Calculated properties

GGA-PBEsol gives Cd3PCl3 (Pm) an electron band mass of 0.22 m_0.
GGA-PBEsol predicts that O6SbYZr (#149) has a density of 5.549 g/cc, an average nearest-neighbour interatomic distance of 2.046 Å, a unit cell dimension a of 5.354 Å, a length of lattice vector c of 4.796 Å and an average distance from the Y site to its 6 nearest neighbors of 2.298 Å.
r²SCAN+D4 predicts that BiIn2Te (#166) has a DOS near E_F (about ±0.2 eV) of 0.343 states/eV per atom and an average band velocity magnitude at E_F of 10.12 10⁵ m/s.
MACE-MPA-0 (machine-learned potential) gives AgMn2 (#139) (remark: not the ground state) a second-order elastic constant C44 of 66.18 GPa, a Hill-averaged Poisson ratio of 0.313, a polycrystalline longitudinal sound velocity of 3.899 km s⁻¹, a transverse sound velocity v_t of the polycrystalline aggregate of 2.034 km s⁻¹ and a θ_D^el of 276.5 K.
PET-MAD-S 1.6 (machine-learned potential) gives Sr3N2 (R-3c) a formation energy of -0.68 eV atom⁻¹. Measurements on Sr3N2 (phase not stated) find a formation enthalpy of -93.5 kcal/mol (298 K).
vdW-DF-C09 gives P3SSc4 (#65) (-1.6% biaxial strain in the (100) plane) a DOS near E_F (about ±0.2 eV) of 0.207 states/eV per atom, a strain energy per atom of 6.561 meV per atom and a mean in-plane stress σ_∥ (positive = tensile) of -3.764 GPa.
r²SCAN+SOC gives ordered TaGa0.75Al0.25 (#25) a volume per atom of 16.2 A^3/atom.
vdW-DF-cx gives AlNiZn2 (#194) (remark: doubtful: it includes the strain energy of another functional's geometry) a formation energy of -0.30 eV atom⁻¹.
GAM predicts that Ni5Ru4 (#139) has a volume per atom of 12.2 A^3/atom.
LDA gives AlF3Nb (#221) a volume per atom of 14.5 A^3/atom.
r²SCAN gives C5CrSi2Ti2 (#156) a volume per atom of 11.7 A^3/atom.
SCAN+rVV10 gives ordered SnS0.5Te0.5 (#166) a total energy with respect to the Amm2 structure of -18.45 meV per atom.
r²SCAN+D3(BJ) gives 1T-platinum diselenide (#164) (+2.25% biaxial strain in the (0001) plane) a volume per atom of 20.8 A^3/atom. Measurements on unstrained PtSe2 (P-3m1) find a volume of 20.18 Å³/atom (diffraction).
AM05 predicts that HfO8Sn3 (#12) (remark: doubtful: it includes the strain energy of another functional's geometry) has a formation energy of -2.15 eV atom⁻¹.
MACE-MPA-0 (machine-learned potential) gives Cd2P2Sr (#164) a formation energy of -0.61 eV atom⁻¹.
GGA-PBEsol predicts that Sn3Te5Zn2 (#166) (at 6 GPa) has a DOS near E_F (about ±0.2 eV) of 0.221 states/eV per atom.
AM05 gives AlLuSe4Zn (#82) a formation energy of -0.99 eV atom⁻¹.
r²SCAN gives NbW8 (#139) (-1.5% biaxial strain in the (001) plane) a unit cell dimension a of 9.414 Å, a length of lattice vector c of 3.221 Å, a density of 18.19 g/cc, an average nearest-neighbour interatomic distance of 2.724 Å, a minimum distance from W to its nearest neighbors of 2.706 Å and a maximum distance from W to its first-shell neighbors of 2.759 Å.
Stillinger-Weber (force field) gives Cd3HgSe2Te2 (#160) a volume per atom of 30.7 A^3/atom.
r²SCAN gives InMgSb (R3m) (-2.4% biaxial strain in the (0001) plane) a unit cell dimension a of 4.340 Å, a length of lattice vector c of 29.84 Å, a density of 5.340 g/cc, an average nearest-neighbour interatomic distance of 2.941 Å, a minimum distance from Sb to its nearest neighbors of 2.916 Å and a maximum distance from Sb to its first-shell neighbors of 3.297 Å.
GGA-PBEsol predicts that Co3IrNi3 (#160) has a DOS near E_F (about ±0.2 eV) of 1.347 states/eV per atom, a spin polarization around the Fermi energy of -49.13 % and a maximum atom-resolved spin moment of 1.740 μB.
TASK gives Ge2O8SiZr (#111) a calculated band gap E_g of 3.50 eV.
optB86b-vdW predicts that GeIrTa (#111) has a DOS near E_F (about ±0.4 eV) of 0.247 states/eV per atom.
HSE06+D3(BJ) predicts that S4SnTe (#2) has a calculated band gap E_g of 1.50 eV.